Simulation summary

According to PBE+U, orthorhombic ordered Eu2Ge0.5Si0.5S4 (Pmc2_1) has a volume of 25 Å^3/atom.
At the DFT-PBEsol level, rhombohedral ScGa2AlO6 (R3) (-1.5% equibiaxial strain in (0001)) (remark: without LO-TO splitting) shows a top zone-centre optical mode of 693 cm⁻¹.
According to DFT (LDA), hexagonal Y2Si3O9 (P6_3/mcm) has a formation energy per atom of -3.5 eV per atom.
According to DFT-PBEsol, orthorhombic ordered YIn1.5Al0.5N3 (Amm2) has an average electron effective mass of 0.12 m0.
At the DFT (LDA) level, In3AlN2As2 (C2) shows a volume of 19 Å^3/atom.
At the DFT-PBE level, tetragonal MnNiAl2 (P4/mmm) shows a DOS near E_F (about ±0.2 eV) of 0.457 states/eV per atom, an average electron speed at the Fermi level of 4.362 10⁵ m/s, a spin polarization near E_F of -21.58 % and a highest spin magnetic moment among all atomic sites of 2.207 μB.
At the DFT (LDA) level, trigonal ZrNb2C3 (P-3m1) (remark: doubtful: it includes the strain energy of another functional's geometry) shows a formation energy per atom of -0.8 eV per atom.
According to DFT-PBEsol, orthorhombic Pb2ScNbO6 (Amm2) (+1% strain applied along the [100] axis) has an orientationally averaged effective hole mass (harmonic average) of 0.583 m0, an elastic strain energy of 0.670 meV per atom and an applied uniaxial stress (σ > 0 for tension) of 1.732 GPa.
At the rev-vdW-DF2 level, hexagonal TiWAl (P-6m2) shows a volume of 16 Å^3/atom.
At the HSEsol level, a freestanding sheet of ordered Sn0.5Ge0.5S2 (uniaxially strained in-plane by +2%, normal to a shortest lattice vector, remaining dimensions unchanged) shows a calculated energy band gap of 1.7 eV.
At the DFT-r2SCAN level, orthorhombic InGa2N3 (Imm2) shows a formation energy per atom of -0.4 eV per atom.
At the PBE+D3(BJ) level, cubic InN (F-43m) (-2.4% equibiaxial strain in (001)) shows a volume of 16 Å^3/atom. Measurements on unstrained InN (P63mc) find a volume of 15.39 Å³/atom (diffraction).
At the DFT-PBE level, a sheet of GeInSbTe4 (on the lattice of GeBiSbTe4) shows a calculated energy band gap of 0.4 eV.
According to DFT-PBEsol, trigonal CdZn5S6 (P3m1) (+3% equibiaxial strain in (0001)) has a calculated E_g^dir of 1.618 eV.
According to MACE-MPA-0 (machine-learned potential), cubic KSb2 (Fd-3m) (remark: without LO-TO splitting) has a top zone-centre optical mode of 110 cm⁻¹.
At the MACE-MPA-0 (machine-learned potential) level, trigonal AuCrTe2 (P-3m1) (remark: not the ground state) shows a C11 of 90.08 GPa, a C12 of 68.10 GPa, a C13 of 53.55 GPa, a C33 of 89.84 GPa and a C44 of 4.05 GPa.
According to LDA (VWN), rock-salt VO (Fm-3m) (remark: not the ground state; doubtful) has a calculated energy band gap of 0.0 eV.
According to DFT-PBEsol, a sheet of Pt3TeSSe4 (-0.8% uniaxial strain along a shortest lattice vector) has an elastic strain energy of 0.564 meV per atom and a 2D uniaxial stress σ (positive in tension) of -0.543 N/m.
At the r2SCAN+D3(BJ) level, monoclinic TiPtTe4 (P2/m) (at a pressure of 4 GPa) shows a volume of 25 Å^3/atom.
At the DFT-r2SCAN level, orthorhombic PdNiSi2 (Pmn2_1) (ε = +1% along [001], all other strain components zero) (remark: doubtful: the average over energy may be far from the value at the Fermi level itself, and can even change the other way) shows a DOS near E_F (about ±0.2 eV) of 0.281 states/eV per atom.
According to PET-OMat-S (machine-learned potential), monoclinic ordered Pt2Ge0.5Si0.5 (C2/m) has a compression modulus of 187 GPa.
According to DFT-PBE, cubic SiC7 (P-43m) (-1% equibiaxial strain in (001)) (remark: without LO-TO splitting) has a top zone-centre optical mode of 1227 cm⁻¹.
According to DFT-r2SCAN, trigonal Ga3P2As (P3m1) (remark: doubtful: it includes the strain energy of another functional's geometry) has a formation energy per atom of -0.5 eV per atom.
According to HSE03, cubic MgYAuPb (F-43m) has a calculated energy band gap of 0.0 eV.